Simulation summary

r2SCAN run on Sn₂IrSr₂ (C2/m) finished: cell volume per atom = 28.6 A^3/atom
r2SCAN run on Pd6GaAl (P4/mmm) finished: cell volume per atom = 14.6 A^3/atom
r2SCAN+rVV10 run on vacancy-ordered double perovskite PtRb₂Br₆ finished: cell volume per atom = 30.8 A^3/atom
r2SCAN run on Pd₃CoTi₈ (P4/mmm) finished: cell volume per atom = 15.6 A^3/atom
r2SCAN+rVV10 run on C₇H₁₀NO₆P (P1̄) finished: cell volume per atom = 8.9 A^3/atom
r2SCAN run on Rh₃CaC (Pm3̄m) finished: cell volume per atom = 14.1 A^3/atom
r2SCAN run on InTiHf₂ (P4/mmm) finished: cell volume per atom = 20.9 A^3/atom
r2SCAN run on K3YbV2O8 (P-3m1) finished: cell volume per atom = 16.0 A^3/atom [observed: volume = 16.00 Å³/atom (293 K, diffraction)]
r2SCAN run on TiScN₂ (P4/mmm) finished: cell volume per atom = 10.3 A^3/atom
r2SCAN run on CuNi₃ (I4/mmm) finished: cell volume per atom = 10.7 A^3/atom
r2SCAN run on GaAgScY (F4̄3m) finished: cell volume per atom = 21.4 A^3/atom
r2SCAN+rVV10 run on GaAuRb₂Cl₆ (P1) finished: cell volume per atom = 30.0 A^3/atom
r2SCAN run on Sn₃MnS₆ (P2₁/m) finished: cell volume per atom = 22.4 A^3/atom
r2SCAN run on PdIrNbTa (Pmmm) finished: cell volume per atom = 15.9 A^3/atom
r2SCAN run on AlCuCoTa (F4̄3m) finished: cell volume per atom = 13.3 A^3/atom
r2SCAN+rVV10 run on PdBa₅P (P2₁/m) finished: cell volume per atom = 47.1 A^3/atom
r2SCAN+U run on Fe₂BiCaO₆ (I4mm) finished: cell volume per atom = 11.8 A^3/atom
r2SCAN run on AuPt₄Ni₅ (P4/mmm) finished: cell volume per atom = 13.3 A^3/atom
r2SCAN+rVV10 run on RhCaSb₂ (R3m) finished: cell volume per atom = 24.3 A^3/atom
r2SCAN run on FeLa₄OS₆ (P6₃mc) finished: cell volume per atom = 22.2 A^3/atom
r2SCAN+rVV10 run on K2NdTbSe4 (P2/m) finished: cell volume per atom = 29.6 A^3/atom
r2SCAN run on VRh2Ir (Cmcm) finished: cell volume per atom = 13.5 A^3/atom
r2SCAN+rVV10 run on LaTlP₂Se₆ (P2₁/c) finished: cell volume per atom = 26.8 A^3/atom
r2SCAN run on RuLa₂Sr₂LiO₈ (Imm2) finished: cell volume per atom = 13.5 A^3/atom